DFT results

We ran GLLB-SC on SeO<sub>2</sub>Cl<sub>2</sub> (space group Fdd2, orthorhombic) (at 4 GPa) and found that its calculated minimum vertical band gap is 4.337 eV. When Cu2HfP2 (space group P-3m1) (-1.5% biaxial strain in the (0001) plane) is calculated with GGA-PBEsol, the lowest q = 0 optical phonon frequency ν<sub>opt</sub> (minus sign if imaginary) is 122.8 cm⁻¹. When Hf<sub>3</sub>S<sub>3</sub>Se<sub>2</sub>Te (space group Cm, monoclinic) is calculated with HSE06+D3(BJ) (remark: doubtful: it includes the strain energy of another functional's geometry), the ΔH<sub>f</sub> is -1.39 eV atom⁻¹. We ran SevenNet-0+D3(BJ) (machine-learned potential) on Ga<sub>2</sub>Ca<sub>3</sub>O<sub>6</sub> (space group R-3c, rhombohedral) and found that its bulk modulus B<sub>0</sub> is 68 GPa. When Na<sub>3</sub>BrI<sub>2</sub> (space group Imm2, orthorhombic) is calculated with GGA-PBEsol (remark: without LO-TO splitting), the top zone-centre optical mode is 169 cm⁻¹. When TaSi<sub>7</sub>C<sub>8</sub> (space group P3m1, trigonal) is calculated with PET-OMat-S (machine-learned potential), the ΔH<sub>f</sub> is -0.17 eV atom⁻¹. When Pd<sub>5</sub>ReSi (space group P4/mmm, tetragonal) is calculated with GGA-PBEsol, the V/N is 14.7 Å^3/atom. We ran rev-vdW-DF2 on AsS (space group C2/c) (at 4.5 GPa) and found that its cell length a is 9.472 Å, its cell length b is 8.321 Å, its unit cell dimension c is 8.713 Å, its density is 4.269 g/cm3, its mean distance to the closest neighbouring atom is 2.275 Å and its min. As–1NN distance is 2.271 Å. When AsS (beta (high-temperature polymorph), monoclinic C2/c) is measured, a = 9.962, b = 9.313, c = 8.871 Å (single crystal, single-crystal X-ray diffraction, on the paper's own axes). When AsS (realgar, P21/c) at ambient pressure is measured, the density is 3.6 g/cm³ (given as specific gravity). We ran MVS on Zr4InBi (space group Cmmm) (+3% biaxial strain in the (100) plane) and found that its near-Fermi-level density of states (DOS, window half-width ≈ 0.2 eV) is 0.569 states/eV per atom. We ran AM05 on Zn<sub>7</sub>Hf (space group Fm-3m, cubic) and found that its V/N is 15.0 Å^3/atom. When PtCo<sub>2</sub>SiGe (space group Amm2, orthorhombic) (at 6 GPa) is calculated with v2-sregTM, the near-Fermi-level density of states (DOS, window half-width ≈ 0.4 eV) is 0.579 states/eV per atom and the maximum local spin moment is 1.135 Bohr magnetons. When SrB<sub>2</sub>S<sub>4</sub> (space group I4/m, tetragonal) is calculated with PET-MAD-S 1.6 (machine-learned potential) (remark: without LO-TO splitting), the top zone-centre optical mode is 802 cm⁻¹. When CuV (space group P4/mmm, tetragonal) is calculated with HSE, the near-Fermi-level density of states (DOS, window half-width ≈ 0.2 eV) is 0.748 states/eV per atom, the Fermi velocity averaged over the Fermi surface is 5.293 10⁵ m/s, the single-crystal elastic constant C11 is 323.4 GPa, the single-crystal elastic constant C12 is 62.55 GPa, the single-crystal elastic constant C13 is 143.7 GPa and the single-crystal elastic constant C33 is 223.9 GPa. We ran HSE on ordered Sn<sub>0.1</sub>Ge<sub>0.1</sub>Si<sub>0.8</sub> (space group Imm2, orthorhombic) (-1% strain applied along the [001] axis) and found that its cell length a is 3.940 Å, its cell length b is 3.940 Å, its unit cell dimension c is 27.64 Å, its density is 3.220 g/cm3, its mean distance to the closest neighbouring atom is 2.386 Å and its min. Ge–1NN distance is 2.403 Å. When NiCo<sub>5</sub> (space group Cmmm, orthorhombic) is calculated with GGA-PBEsol, the calculated band gap is 0.00 eV. When AuSc<sub>2</sub> (space group I4/mmm, tetragonal) is calculated with GGA-PBEsol (remark: without LO-TO splitting), the top zone-centre optical mode is 215 cm⁻¹. We ran r²SCAN on Ni<sub>9</sub>CoPt<sub>2</sub> (space group P4/mmm, tetragonal) (at the lattice parameters of Mn<sub>2</sub>CoNi<sub>9</sub>) and found that its near-Fermi-level density of states (DOS, window half-width ≈ 0.4 eV) is 1.091 states/eV per atom, its spin polarization ratio near the Fermi energy is -70.11 % and its maximum local spin moment is 2.013 Bohr magnetons. When strontium trisulfide (SrS<sub>3</sub>) (space group Aea2, orthorhombic) is calculated with B3LYP, the calculated minimum vertical band gap is 2.606 eV. We ran MS-PBEl on Ru11Si5 (space group Pm-3m) and found that its near-Fermi-level density of states (DOS, window half-width ≈ 0.4 eV) is 0.737 states/eV per atom, its spin polarization ratio near the Fermi energy is -23.49 % and its maximum local spin moment is 0.685 Bohr magnetons. When TaLaMg<sub>2</sub>O<sub>6</sub> (space group R-3, rhombohedral) is calculated with HSE, the calculated minimum vertical band gap is 5.950 eV, the G<sub>H</sub> is 84.55 GPa, the Hill Young's modulus E<sub>H</sub> is 216.3 GPa, the single-crystal elastic constant C11 is 288.7 GPa, the single-crystal elastic constant C12 is 115.3 GPa and the single-crystal elastic constant C13 is 93.92 GPa. When Pt<sub>2</sub>SnSe<sub>6</sub> (space group C2/m, monoclinic) (-0.5% strain applied along the [010] axis) is calculated with DFT-LDA, the conduction-band effective mass is 0.37 m_e. We ran r²SCAN on Co<sub>2</sub>WNb<sub>2</sub>Ti (space group I4mm, tetragonal) ((001) biaxial strain, ε = -1.5%) and found that its near-Fermi-level density of states (DOS, window half-width ≈ 0.4 eV) is 1.043 states/eV per atom, its energy difference ΔE with respect to the unstrained lattice is 8.188 meV/atom and its average in-plane normal stress (+ tensile, − compressive) is -5.987 GPa. When rubidium chloride (RbCl) (space group R3m, rhombohedral) is calculated with GGA-PBEsol, the calculated band gap is 4.75 eV. When RbCl (NaCl type, Fm-3m) is measured, the band gap is 8.2 eV. We ran mBEEF on PbSnGe<sub>2</sub> (space group Pmc2<sub>1</sub>, orthorhombic) and found that its near-Fermi-level density of states (DOS, window half-width ≈ 0.2 eV) is 0.063 states/eV per atom.